DFT results

SrTiO3 (P4mm), +0.8% biaxial strain in the (001) plane by GGA-PBEsol (remark: without LO-TO splitting) => highest phonon wavenumber at q = 0 (without LO–TO splitting) 538 cm⁻¹ [experimental value: unstrained SrTiO3 (cubic perovskite, Pm-3m): highest zone-centre phonon = 546.1 cm⁻¹ (single crystal, 300 K, FTIR reflectivity)]
BaBiFS₂ (P4/nmm, No. 129) by PBE+D3(BJ) (remark: without LO-TO splitting) => highest phonon wavenumber at q = 0 (without LO–TO splitting) 361 cm⁻¹
PtNi3GeSi3 (Pm) by SevenNet-l3i5 (machine-learned potential) (remark: without LO-TO splitting) => highest phonon wavenumber at q = 0 (without LO–TO splitting) 389 cm⁻¹
HfO₄W (P2₁, No. 4) by GGA-PBE (remark: without LO-TO splitting) => highest phonon wavenumber at q = 0 (without LO–TO splitting) 738 cm⁻¹
rock-salt LiCl (Fm-3m) by GGA-PBE (remark: without LO-TO splitting) => highest phonon wavenumber at q = 0 (without LO–TO splitting) 178 cm⁻¹ [experimental value: LiCl (Fm-3m): highest zone-centre phonon = 201 cm⁻¹ (film, far-infrared transmission)]
ThCr2Si2-type As₂LaPd₂ by DFT-LDA (remark: without LO-TO splitting) => highest phonon wavenumber at q = 0 (without LO–TO splitting) 245 cm⁻¹
O₆PbSr₂Ti (I4/m, No. 87) by GGA-PBE (remark: without LO-TO splitting) => highest phonon wavenumber at q = 0 (without LO–TO splitting) 698 cm⁻¹
rock salt NZr (Fm3̄m, No. 225), +0.75% isotropic strain within the (001) plane by GGA-PBE (remark: without LO-TO splitting) => highest phonon wavenumber at q = 0 (without LO–TO splitting) 484 cm⁻¹